Relaxed structures from a DFT study of Gd on Hf's site in HfZrO4 (Cmmm)

They can include metastable forms and reference structures, such as a clean host or a free molecule. Learned potentials proposed many of the starting structures, and made any amorphous part.

A periodic cell (GdHf11O48Zr12, charge +1), relaxed in r2SCAN with forces of up to 0.21 eV/Å left:
72
Lattice="6.855 -6.8707 0 -6.855 -6.8707 0 0 0 -9.7154" pbc="T T T"
Hf -3.369 -10.321 -9.708
O -2.07 -6.864 -9.707
O 2.012 -6.893 -9.71
Gd 6.813 -6.858 -9.681
Hf -0.03 -6.755 -9.675
Hf -3.348 -3.475 -9.689
O -1.295 -3.401 -9.701
O 1.39 -10.404 -9.642
Zr -0.063 -10.293 -8.063
O -3.364 -9.001 -8.091
O 3.438 -9.002 -8.101
O -0.031 -8.179 -8.122
Zr -3.428 -6.884 -8.089
Zr 3.373 -6.884 -8.098
O -3.379 -4.775 -8.07
O 3.453 -4.751 -8.07
Zr 0.087 -3.42 -8.08
O -0.003 -5.532 -8.035
O -0.007 -1.353 -8.016
O -0.027 -12.333 -7.941
O 1.38 -10.256 -6.486
O -4.782 -6.923 -6.471
Hf -0.039 -6.942 -6.464
O 2.032 -6.923 -6.465
O 4.736 -6.893 -6.479
Hf 6.822 -6.858 -6.493
Hf -3.372 -3.436 -6.481
O -1.314 -3.442 -6.485
Hf -3.385 -10.298 -6.443
O -1.307 -10.253 -6.401
O -2.101 -6.893 -6.438
O 1.389 -3.41 -6.442
O 0.022 -12.401 -4.909
Zr 0.164 -10.321 -4.899
O 3.441 -9.012 -4.853
Zr 3.391 -6.909 -4.869
O -0.008 -5.545 -4.896
O -3.45 -4.767 -4.859
O 3.45 -4.782 -4.861
Zr -0.013 -3.469 -4.882
O -0.028 -1.343 -4.883
O -3.346 -9.021 -4.758
O -0.057 -8.223 -4.778
Zr -3.47 -6.886 -4.845
Hf -0.062 -0.063 -3.373
O 4.713 -6.962 -3.253
O -2.097 -6.819 -3.256
Hf -0.035 -6.771 -3.251
O 2.031 -6.85 -3.258
O 1.394 -10.235 -3.222
O -4.828 -6.824 -3.2
Hf -3.375 -3.465 -3.232
O 1.354 -3.478 -3.25
Hf 3.337 -3.536 -3.213
O -1.322 -3.442 -3.241
O -1.218 -10.804 -3.022
O -0.538 -11.933 -2.279
O -0.001 -1.3 -1.773
O -3.338 -9.026 -1.66
O 3.36 -9.022 -1.591
O -0.051 -8.104 -1.627
Zr -3.408 -6.899 -1.613
Zr 3.362 -6.911 -1.62
O -0.008 -5.487 -1.61
O -3.394 -4.77 -1.612
O 3.368 -4.791 -1.579
Zr 0.015 -3.375 -1.61
Zr 0.236 -10.055 -1.517
O -1.274 -10.32 -0.041
O 4.622 -6.862 -0.012
O -4.683 -6.845 -0.013
O 1.387 -3.379 -0.006

A periodic cell (GdHf11O48Zr12, charge +1), relaxed in r2SCAN with forces of up to 0.34 eV/Å left:
72
Lattice="6.855 -6.8707 0 -6.855 -6.8707 0 0 0 -9.7154" pbc="T T T"
Hf 3.451 -10.273 -9.705
O -4.67 -6.875 -9.702
Hf 0.002 -6.851 -9.681
O 2.032 -6.866 -9.669
O -2.062 -6.844 -9.671
O -1.331 -3.407 -9.709
Zr -0.018 -10.36 -8.112
O -3.394 -8.965 -8.107
O 3.444 -8.957 -8.086
O -0.036 -8.229 -8.126
Zr -3.481 -6.841 -8.109
Zr 3.477 -6.838 -8.104
O -0.005 -5.587 -8.07
O -3.422 -4.736 -8.088
O 3.426 -4.728 -8.096
Zr -0.003 -3.471 -8.085
O -0.004 -12.403 -7.999
O 0.009 -1.412 -7.941
Hf 0.002 -13.735 -6.493
Hf -3.432 -10.277 -6.482
O -1.356 -10.288 -6.474
O 1.339 -10.285 -6.48
Hf 3.423 -10.272 -6.476
Hf 0.047 -6.968 -6.497
O -2.054 -6.871 -6.502
O 2.073 -6.887 -6.495
O 4.76 -6.863 -6.453
O -1.355 -3.493 -6.465
O 1.36 -3.498 -6.479
O -4.748 -6.858 -6.444
Zr -3.282 -6.834 -4.989
Zr -0.007 -10.372 -4.871
Zr 3.361 -6.845 -4.88
O -0.033 -5.612 -4.888
O 3.443 -4.738 -4.87
Zr 0.013 -3.527 -4.879
O 0.042 -1.394 -4.902
O -0.033 -12.461 -4.849
O 3.469 -8.96 -4.849
O -3.483 -8.928 -4.819
O -0.074 -8.23 -4.849
O -3.474 -4.767 -4.849
Hf 6.609 -7.054 -3.371
O 1.369 -10.236 -3.287
Hf -0.047 -6.882 -3.27
O 1.999 -6.869 -3.279
O -1.345 -3.501 -3.284
O 1.354 -3.504 -3.255
O -1.327 -10.377 -3.195
Hf -3.42 -10.307 -3.236
O -2.169 -6.867 -3.25
O 4.664 -6.799 -3.211
Hf -3.403 -3.423 -3.237
O -5.198 -6.366 -2.667
O 0.536 -12.501 -1.955
O -0.121 -1.45 -1.821
Zr 0.088 -10.197 -1.656
O 3.388 -8.96 -1.626
O -3.431 -8.939 -1.647
O -0.008 -8.195 -1.621
Zr 3.278 -6.851 -1.599
O -0.054 -5.592 -1.629
O -3.339 -4.718 -1.595
O 3.353 -4.74 -1.619
Zr 0.008 -3.488 -1.641
Zr -3.326 -6.821 -1.521
O -1.317 -10.43 -0.091
O 4.643 -6.81 -0.061
Hf -3.421 -10.29 -0.011
O 1.357 -10.334 -0.002
O 1.345 -3.407 -0.011
Gd -0.011 -0.148 -0.015

A periodic cell (GdHf23O96Zr24, charge +1), relaxed in r2SCAN:
144
Lattice="-13.71 0 0 -6.855 -6.8707 9.7154 -6.855 6.8707 9.7154" pbc="T T T"
Gd -13.751 0.035 0.068
Zr -10.283 -0.002 1.624
Zr -3.474 0.001 1.62
O -15.811 -0.004 3.246
Hf -6.872 -0.043 3.234
Hf -13.72 0.019 3.307
O -11.619 -0.033 3.269
O -8.933 -0.021 3.254
O -4.801 -0.022 3.268
O -6.859 1.327 4.824
Zr -6.862 3.414 4.842
O -10.157 -2.162 4.939
O -17.117 -2.108 4.852
O -13.714 -1.333 4.911
O -6.904 -1.35 4.919
Zr -17.132 0.008 4.855
Zr -10.275 -0.021 4.865
O -13.712 1.341 4.915
O -17.13 2.124 4.856
O -10.279 2.095 4.853
Zr -13.695 3.449 4.885
O -12.354 -3.466 6.48
Hf -10.375 -3.525 6.5
Hf -17.093 -3.421 6.478
O -15.037 -3.427 6.492
O -5.475 -3.352 6.476
O -15.799 -0.01 6.492
Hf -13.711 0 6.497
O -11.622 -0.028 6.487
O -8.926 0.042 6.487
O -4.786 0.014 6.477
Hf -6.858 0.101 6.463
Hf -17.14 3.441 6.478
O -12.354 3.441 6.488
Hf -10.275 3.407 6.476
O -8.198 3.437 6.457
O -5.514 3.441 6.456
O -15.059 3.453 6.486
O -8.069 -3.939 6.668
O -7.392 -5.059 7.417
O -13.725 -5.545 8.097
O -10.33 -4.79 8.118
O -17.119 -4.744 8.087
Zr -13.693 -3.449 8.119
O -10.185 -2.152 8.06
O -17.192 -2.117 8.128
O -13.705 -1.341 8.095
O -6.885 -1.229 8.095
Zr -17.146 0.012 8.096
Zr -10.275 -0.015 8.096
O -13.709 1.33 8.101
O -6.852 1.394 8.096
O -17.15 2.123 8.104
O -10.268 2.1 8.105
Zr -13.702 3.446 8.088
Zr -6.857 3.527 8.078
O -10.294 4.736 8.088
O -17.147 4.768 8.091
O -13.726 5.552 8.087
Zr -6.635 -3.184 8.197
O -18.394 -6.8 9.705
O -9.085 -6.843 9.703
Hf -17.069 -3.46 9.735
O -15.026 -3.456 9.719
Hf -10.227 -3.454 9.716
O -8.126 -3.463 9.684
O -12.327 -3.436 9.712
O -18.504 0.024 9.71
O -15.798 -0.007 9.706
Hf -13.711 -0.012 9.683
O -11.624 -0.024 9.706
O -8.933 0.023 9.715
Hf -20.576 0.127 9.75
Hf -17.137 3.447 9.718
O -15.058 3.45 9.705
O -12.36 3.444 9.717
Hf -10.271 3.432 9.716
O -19.218 3.509 9.707
O -8.18 3.508 9.719
O -11.68 6.845 9.72
O -15.783 6.866 9.718
Hf -13.729 6.868 9.712
O -19.181 -3.543 9.771
Zr -13.67 -3.457 11.343
O -17.137 -2.12 11.323
O -10.243 -2.116 11.319
O -20.578 -1.284 11.304
O -13.713 -1.34 11.291
Zr -17.148 -0.004 11.324
Zr -10.282 -0.001 11.332
O -13.719 1.329 11.289
O -17.129 2.122 11.339
O -10.264 2.114 11.333
Zr -13.729 3.439 11.297
Zr -20.522 3.484 11.342
O -17.122 4.755 11.349
O -10.279 4.758 11.336
O -13.724 5.534 11.333
O -13.709 -5.564 11.354
O -17.107 -4.765 11.356
O -10.265 -4.749 11.35
Zr -20.601 -3.414 11.404
O -20.571 1.368 11.365
O -20.581 -5.457 11.546
O -20.565 5.542 11.468
O -15.046 -3.431 12.938
O -18.509 -0.007 12.928
O -15.81 -0.01 12.936
Hf -13.731 0.004 12.86
O -11.645 -0.008 12.925
O -12.335 3.446 12.926
Hf -10.23 3.447 12.943
O -21.917 -3.369 12.998
O -19.213 -3.384 12.976
Hf -17.136 -3.438 12.957
O -12.353 -3.428 12.954
Hf -10.28 -3.416 12.964
O -22.668 0.011 12.968
Hf -20.588 -0.007 12.964
O -21.891 3.432 12.958
Hf -17.098 3.434 12.969
O -15.015 3.44 12.975
O -19.187 3.454 12.986
O -13.729 -1.329 14.486
O -13.693 1.331 14.457
Zr -13.568 3.419 14.5
O -17.144 -2.133 14.575
O -10.318 -2.093 14.586
O -20.572 -1.312 14.578
Zr -17.182 -0.033 14.556
Zr -10.332 0.016 14.574
O -20.576 1.333 14.569
O -17.123 2.092 14.571
O -10.303 2.133 14.572
Zr -20.574 3.436 14.562
Hf -13.775 -0.061 16.015
O -15.848 -0.073 16.15
O -22.672 0.012 16.161
Hf -20.598 0.008 16.188
O -18.526 0.014 16.166
O -11.691 0.089 16.211
O -13.72 -1.256 17.646
Zr -23.984 0.003 17.813
Zr -17.197 -0.041 17.804

A periodic cell (GdHf11O48Zr12, charge +1), relaxed in HSE06 with forces of up to 0.34 eV/Å left:
72
Lattice="6.855 -6.8707 0 -6.855 -6.8707 0 0 0 -9.7154" pbc="T T T"
O 1.375 -10.402 -9.658
Hf -3.371 -10.323 -9.706
O -2.076 -6.864 -9.708
O 2.022 -6.891 -9.708
Hf -0.028 -6.752 -9.673
Gd 6.815 -6.845 -9.699
Hf -3.349 -3.473 -9.693
O -1.287 -3.401 -9.705
Zr -0.054 -10.291 -8.06
O -3.368 -8.996 -8.089
O 3.435 -8.996 -8.101
O -0.025 -8.184 -8.117
Zr -3.424 -6.887 -8.091
Zr 3.372 -6.882 -8.098
O -3.381 -4.78 -8.073
O 3.45 -4.758 -8.07
Zr 0.081 -3.413 -8.081
O -0.001 -5.522 -8.038
O -0.004 -1.358 -8.021
O -0.021 -12.319 -7.94
O 1.366 -10.255 -6.47
O -4.765 -6.92 -6.473
Hf -0.036 -6.937 -6.462
O 2.047 -6.916 -6.461
O 4.727 -6.892 -6.482
Hf 6.828 -6.858 -6.5
Hf -3.373 -3.437 -6.479
O -1.304 -3.442 -6.482
Hf -3.384 -10.301 -6.443
O -1.292 -10.254 -6.402
O -2.109 -6.893 -6.439
O 1.375 -3.418 -6.445
O 0.03 -12.401 -4.909
Zr 0.163 -10.329 -4.894
O 3.443 -9.004 -4.854
Zr 3.398 -6.909 -4.867
O -0.01 -5.539 -4.89
O -3.452 -4.773 -4.858
O 3.455 -4.787 -4.852
Zr -0.014 -3.469 -4.885
O -0.024 -1.35 -4.886
O -3.354 -9.014 -4.762
O -0.056 -8.234 -4.781
Zr -3.466 -6.885 -4.845
Hf -0.06 -0.072 -3.38
O 2.043 -6.852 -3.261
O -2.105 -6.827 -3.255
Hf -0.031 -6.779 -3.252
O 1.338 -3.475 -3.251
O 1.378 -10.234 -3.219
O 4.705 -6.958 -3.249
O -4.815 -6.827 -3.201
Hf -3.378 -3.463 -3.231
Hf 3.321 -3.53 -3.212
O -1.313 -3.446 -3.244
O -1.198 -10.815 -3.007
O -0.545 -11.914 -2.264
O 0 -1.315 -1.785
O -3.343 -9.02 -1.657
O 3.358 -9.012 -1.592
O -0.047 -8.115 -1.623
Zr -3.404 -6.897 -1.613
Zr 3.356 -6.908 -1.619
O -0.009 -5.485 -1.613
O -3.398 -4.777 -1.612
O 3.358 -4.795 -1.585
Zr 0.012 -3.381 -1.61
Zr 0.224 -10.051 -1.516
O -1.263 -10.319 -0.027
O 4.604 -6.859 -0.015
O -4.662 -6.846 -0.015
O 1.371 -3.381 -0.006

A periodic cell (GdHf11O48Zr12, charge +1), relaxed in DD-RSH-CAM with forces of up to 0.23 eV/Å left:
72
Lattice="6.855 -6.8707 0 -6.855 -6.8707 0 0 0 -9.7154" pbc="T T T"
O 1.37 -10.388 -9.661
Hf -3.378 -10.318 -9.708
O -2.077 -6.864 -9.709
O 2.031 -6.887 -9.708
Gd 6.82 -6.883 -9.684
Hf -0.024 -6.759 -9.674
Hf -3.355 -3.467 -9.689
O -1.286 -3.397 -9.703
Zr -0.054 -10.294 -8.058
O -3.38 -8.996 -8.088
O 3.435 -8.994 -8.095
O -0.02 -8.183 -8.112
Zr -3.42 -6.886 -8.089
Zr 3.376 -6.88 -8.097
O -3.385 -4.777 -8.075
O 3.444 -4.753 -8.075
Zr 0.081 -3.423 -8.077
O -0.002 -5.53 -8.043
O -0.001 -1.371 -8.001
O -0.017 -12.324 -7.949
O 1.363 -10.263 -6.467
O -4.757 -6.911 -6.474
Hf -0.03 -6.935 -6.462
O 2.055 -6.908 -6.462
O 4.727 -6.883 -6.482
Hf 6.834 -6.852 -6.502
O -1.303 -3.45 -6.48
Hf -3.374 -3.44 -6.479
Hf -3.389 -10.301 -6.444
O -1.292 -10.261 -6.407
O -2.11 -6.893 -6.439
O 1.365 -3.431 -6.442
O 0.034 -12.405 -4.909
Zr 0.162 -10.327 -4.897
O 3.447 -9.002 -4.858
Zr 3.403 -6.906 -4.869
O -0.011 -5.541 -4.887
O -3.451 -4.771 -4.856
Zr -0.02 -3.472 -4.885
O -0.026 -1.345 -4.886
O -3.371 -9.016 -4.769
O -0.048 -8.228 -4.786
Zr -3.464 -6.883 -4.846
O 3.45 -4.781 -4.849
Hf -0.059 -0.074 -3.378
O 4.705 -6.95 -3.252
O 2.053 -6.851 -3.26
O -2.106 -6.836 -3.256
Hf -0.026 -6.78 -3.255
O 1.328 -3.477 -3.25
O 1.374 -10.227 -3.222
O -4.807 -6.829 -3.201
Hf -3.382 -3.457 -3.234
Hf 3.309 -3.527 -3.209
O -1.312 -3.448 -3.245
O -1.187 -10.82 -3.012
O -0.543 -11.903 -2.279
O -0.003 -1.32 -1.786
O -3.349 -9.018 -1.655
O 3.374 -9.011 -1.593
O -0.037 -8.112 -1.625
Zr -3.402 -6.892 -1.614
Zr 3.361 -6.904 -1.616
O -0.008 -5.489 -1.613
O -3.396 -4.769 -1.611
O 3.36 -4.792 -1.586
Zr 0.002 -3.388 -1.611
Zr 0.213 -10.054 -1.518
O -1.265 -10.31 -0.018
O -4.654 -6.851 -0.013
O 4.605 -6.859 -0.013
O 1.359 -3.381 -0.006
